| crystal | symmetry | system | lab value | theory | remark | result |
|---|---|---|---|---|---|---|
| MgB3O3(OH)5·5H2O | P-1 | - | - | r²SCAN+rVV10 | - | compression modulus 45 GPa |
| InMoZr2 | Fm-3m | - | - | r2SCAN | - | E_form -0.19 eV/atom |
| Sn4Co | Ccce | - | - | r2SCAN | - | cell volume per atom 22.4 Å3/atom |
| Ni6Mg2B | Fm-3m | - | - | r2SCAN | - | compression modulus 166 GPa |
| WC-type CrC | P-6m2 | - | - | r2SCAN | - | shear elastic modulus 256 GPa; tensile modulus 622 GPa |
| half-Heusler BiNiSc | - | (1 1 1) face, no spin | - | r2SCAN | may be polar | surface energy 1.53 J m⁻² |
| Mn3Ta5 | P4/mmm | - | - | r2SCAN | - | net spin moment 0.00 μB per atom |
| Hf4C3 | R-3m | - | - | r2SCAN | - | calculated density 12.51 g/cm^3; decomposition energy ΔE_d (compound minus competing phases) 36 meV atom⁻¹; cohesive energy of the solid 7.85 eV/atom; D(E_F) 0.37 per eV per atom |
| SnVNbC | P-3m1 | no spin | - | r2SCAN | - | shear elastic modulus 80.7 GPa; tensile modulus 207 GPa |
| monoclinic lithium metazirconate | - | - | smallest direct gap = 5.5 eV (powder, UV-vis diffuse reflectance) | HSE06 | - | theoretical band gap E_g 5.60 eV |
| OsSc3C4 | Immm | (0 0 1) face | - | r2SCAN | - | surface energy 1.93 J m⁻² |
| Tl4SiS4 | Cc | (11-1) surface | - | r2SCAN | - | surface energy 0.10 J m⁻² |
| CuGe2P3 | Cc | (1 3 -3) face | - | r2SCAN | - | surface energy 0.91 J m⁻² |
| Sn5Se6 | C2/m | - | - | r²SCAN+rVV10 | - | shear elastic modulus 22 GPa; tensile modulus 56 GPa |
| Y4In2O9 | P21/c | - | - | HSE06 | - | theoretical band gap E_g 3.75 eV |
| BiCuCa | P63/mmc | compare: mixture | - | LDA against the same mixture relaxed again | - | formation energy with respect to competing phases (LDA) 49 meV atom⁻¹ |
| trimanganese tetraoxide (Mn3O4) | I41/amd | - | - | the RPA on the spins' coupling (on r²SCAN+U's orbitals) | - | RPA energy gain of ferromagnetic over antiparallel alignment -58 meV per magnetic atom |
| magnesium cyanamide (MgCN2) | R-3m | - | - | diffusion Monte Carlo on cohesion (with LDA's fixed nodes) | - | atomisation energy per atom calculated with diffusion QMC 5.44 eV/atom |
| SrFe2Si2 | I4/mmm | - | - | r²SCAN+DMFT at 600 K with a fixed double counting, paramagnetic | - | charge gap of the paramagnetic DMFT solution 0.0 eV; largest single-axis instantaneous local moment from dynamical mean-field theory 1.91 μ_B; largest PM-state long-lived site magnetic moment along one axis calculated with DMFT 0.86 μ_B |
| Hf5Ge3 | P63/mcm | (0001) face | - | PBEsol | - | workfunction 3.57 eV |
| Mo2Cu3O9 | P-1 | - | - | r²SCAN+DMFT at 600 K | - | magnetic-ion contribution to the states at the poorer edge of the DMFT gap (0 if there is no gap or a wide band sets it) 45 % |
| GaFeMn | Pnma | (2 0 1) face | - | r2SCAN | - | surface energy 1.69 J m⁻² |
| NbCsN2 | Fd-3m | - | - | r2SCAN | - | cell volume per atom 22.0 Å3/atom |
| Os7Sc4Ge6 | Im-3m | - | - | r2SCAN | - | calculated density 12.02 g/cm^3; decomposition energy ΔE_d (compound minus competing phases) 29 meV atom⁻¹; cohesive energy of the solid 6.14 eV/atom; D(E_F) 0.87 per eV per atom |